crystal; symmetry; method; result; observed
trigonal Cu3Mg(OH)6Cl2; P-3m1, no. 164; revPBE; "length of lattice vector a 6.409 Å; c-axis lattice parameter 5.953 Å"; a = 6.273, c = 5.747 Å (293 K, diffraction)
rock-salt NaF; Fm-3m, no. 225; LDA; V/N 11.4 Å³ per atom; volume 12.49 Å³/atom (341 K, diffraction)
γ-Ni; -; rev-vdW-DF2; B_0 211 GPa; bulk modulus 186 GPa
defect chalcopyrite HgGa2Se4; -; HSE06; V/N 26.4 Å³ per atom; -